First-principles data

DFT (LDA) predicts that orthorhombic CsPbSnBr₅ (#69) has a speed of sound (shear waves, polycrystal) of 1.478 km s⁻¹ and a Debye temperature ΘD from the average sound velocity of 155.7 K. DFT-PBE gives face-centered cubic copper a speed of sound (shear waves, polycrystal) of 2.395 km s⁻¹ and a Debye temperature ΘD from the average sound velocity of 349.9 K. Measurements on it find a transverse speed of sound of 2260 m/s (mean value) and a Debye temperature of 310 K (fcc, 298 K). DFT-PBEsol predicts that orthorhombic Mg₄H₇F (#38) has a speed of sound (shear waves, polycrystal) of 4.535 km s⁻¹ and a Debye temperature ΘD from the average sound velocity of 691.5 K. PET-OMAD-S (machine-learned potential) predicts that orthorhombic CuGaSSe (#39) has a speed of sound (shear waves, polycrystal) of 2.382 km s⁻¹ and a Debye temperature ΘD from the average sound velocity of 293.2 K. DFT-PBEsol predicts that B2 AlNi (Pm-3m) has a speed of sound (shear waves, polycrystal) of 3.599 km s⁻¹, a Debye temperature ΘD from the average sound velocity of 527.0 K, an elastic tensor component C11 of 222.7 GPa, an elastic tensor component C12 of 148.2 GPa, an elastic tensor component C13 of 146.9 GPa and an elastic tensor component C33 of 226.5 GPa. Experimentally, it has a C11 of 211.5 GPa (B2) and a C12 of 137 GPa. DFT-PBE gives rhombohedral GaBAsSb (#160) a speed of sound (shear waves, polycrystal) of 3.183 km s⁻¹ and a Debye temperature ΘD from the average sound velocity of 378.9 K. GFN1-xTB (tight binding) gives zinc-blende indium nitride a speed of sound (shear waves, polycrystal) of 2.235 km s⁻¹ and a Debye temperature ΘD from the average sound velocity of 287.7 K. When InN (P63mc) is measured, the Debye temperature is 660 K (298 K). DFT (LDA) predicts that Mg2HgS2Se (Cm) has a speed of sound (shear waves, polycrystal) of 1.919 km s⁻¹ and a Debye temperature ΘD from the average sound velocity of 224.1 K. DFT-PBEsol predicts that HfSi2GeO8 (P-1) has a speed of sound (shear waves, polycrystal) of 4.741 km s⁻¹ and a Debye temperature ΘD from the average sound velocity of 746.5 K. DFT-PBEsol gives cubic zirconia (#225) a speed of sound (shear waves, polycrystal) of 4.198 km s⁻¹ and a Debye temperature ΘD from the average sound velocity of 631.9 K. Experiment gives ZrO2 (phase not stated) a transverse speed of sound of 3660 m/s, or 3.66 km/s (ceramic, sample density 5.70 g/cm3). DFT-PBE predicts that MgZnSe2 (Cmmm) has a speed of sound (shear waves, polycrystal) of 1.814 km s⁻¹ and a Debye temperature ΘD from the average sound velocity of 204.2 K. DFT (LDA) gives orthorhombic Mg₄SSe₂Te (#38) a speed of sound (shear waves, polycrystal) of 2.147 km s⁻¹ and a Debye temperature ΘD from the average sound velocity of 242.5 K. DFT-PBEsol predicts that tetragonal Al₂AsSb (#115) has a speed of sound (shear waves, polycrystal) of 2.880 km s⁻¹ and a Debye temperature ΘD from the average sound velocity of 322.1 K. DFT (LDA) predicts that SnSe (P63/mmc) has a speed of sound (shear waves, polycrystal) of 1.982 km s⁻¹ and a Debye temperature ΘD from the average sound velocity of 223.3 K. As measured, SnSe (Pnma) has a transverse speed of sound of 1.25 km/s (ultrasonic pulse echo). As measured, SnSe (orthorhombic distorted rock salt, Pnma) has a Debye temperature of 188 K (300 K). GFN1-xTB (tight binding) predicts that alpha-germanium has a speed of sound (shear waves, polycrystal) of 2.618 km s⁻¹ and a Debye temperature ΘD from the average sound velocity of 299.8 K. Experiment gives Ge (Fd-3m) a transverse speed of sound of 3.2 km/s (cubic) and a Debye temperature of 360 K (3-layer polytype, calorimetric, fitted where Cm = half of 3R). DFT-PBEsol predicts that face-centered cubic beryllium has a speed of sound (shear waves, polycrystal) of 7.665 km s⁻¹ and a Debye temperature ΘD from the average sound velocity of 1263 K. Experiment gives Be (P63/mmc) a transverse speed of sound of 8.88 km/s (isotropic). Experiment gives Be (hexagonal, P63/mmc) a Debye temperature of 1000 K (mean characteristic temperature). DFT-PBEsol predicts that InGaAlP3 (P3m1) has a speed of sound (shear waves, polycrystal) of 3.291 km s⁻¹ and a Debye temperature ΘD from the average sound velocity of 389.8 K. GFN1-xTB (tight binding) predicts that moissanite-6H (silicon carbide) (relaxed from P63mc) has a speed of sound (shear waves, polycrystal) of 6.782 km s⁻¹ and a Debye temperature ΘD from the average sound velocity of 996.9 K. When it is measured, the Debye temperature is 1200 K (6H, 300 K). When SiC (phase not stated) is measured, the transverse speed of sound is 7.27 km/s. DFT-r2SCAN predicts that fluorite-type PtSn₂ (#225) (remark: doubtful) has a speed of sound (shear waves, polycrystal) of 1.619 km s⁻¹ and a Debye temperature ΘD from the average sound velocity of 191.9 K. DFT-PBEsol gives monoclinic MgCd₂ZnTe₄ (#6) a speed of sound (shear waves, polycrystal) of 1.694 km s⁻¹ and a Debye temperature ΘD from the average sound velocity of 177.6 K. DFT-PBEsol gives cubic hafnium oxide a speed of sound (shear waves, polycrystal) of 3.265 km s⁻¹ and a Debye temperature ΘD from the average sound velocity of 493.4 K. In the lab, HfO2 (P21/c) shows a Debye temperature of 484 K (polycrystal, from elastic constants, from sonic-resonance elastic moduli). DFT-PBE gives MgPdO2 (Pmna) a speed of sound (shear waves, polycrystal) of 2.534 km s⁻¹ and a Debye temperature ΘD from the average sound velocity of 368.0 K. DFT (LDA) gives orthorhombic GaAlPSb (#25) a speed of sound (shear waves, polycrystal) of 2.997 km s⁻¹ and a Debye temperature ΘD from the average sound velocity of 343.8 K. DFT-PBE gives rhombohedral lanthanum aluminate a speed of sound (shear waves, polycrystal) of 3.142 km s⁻¹ and a Debye temperature ΘD from the average sound velocity of 470.4 K. DFT-PBEsol predicts that rock-salt hafnium nitride (lattice parameters set to ScN values) has a speed of sound (shear waves, polycrystal) of 3.494 km s⁻¹ and a Debye temperature ΘD from the average sound velocity of 517.1 K. Experiment gives unstrained HfN (NaCl type, Fm-3m) a Debye temperature of 291 K (298 K, diffraction, X-ray Debye-Waller factors). DFT-PBEsol predicts that tetragonal hafnium silicon selenide (HfSiSe) (#129) (remark: doubtful) has a speed of sound (shear waves, polycrystal) of 3.111 km s⁻¹ and a Debye temperature ΘD from the average sound velocity of 394.7 K. vdW-DF-C09 predicts that trigonal GaBP₂ (#156) has a speed of sound (shear waves, polycrystal) of 4.584 km s⁻¹ and a Debye temperature ΘD from the average sound velocity of 598.2 K. PET-OMat-S (machine-learned potential) gives RhCu (Cm) a speed of sound (shear waves, polycrystal) of 2.472 km s⁻¹ and a Debye temperature ΘD from the average sound velocity of 350.2 K. SevenNet-l3i5 (machine-learned potential) predicts that zinc-blende SiGe has a speed of sound (shear waves, polycrystal) of 3.229 km s⁻¹ and a Debye temperature ΘD from the average sound velocity of 383.2 K. DFT-r2SCAN gives orthorhombic WNb (#65) a speed of sound (shear waves, polycrystal) of 2.299 km s⁻¹ and a Debye temperature ΘD from the average sound velocity of 301.2 K. DFT-PBE gives trigonal Ga₄Al₂P₃As₃ (#156) a speed of sound (shear waves, polycrystal) of 3.293 km s⁻¹ and a Debye temperature ΘD from the average sound velocity of 386.7 K. DFT-PBE gives trigonal InAl₂As₃ (#156) a speed of sound (shear waves, polycrystal) of 2.845 km s⁻¹ and a Debye temperature ΘD from the average sound velocity of 319.2 K.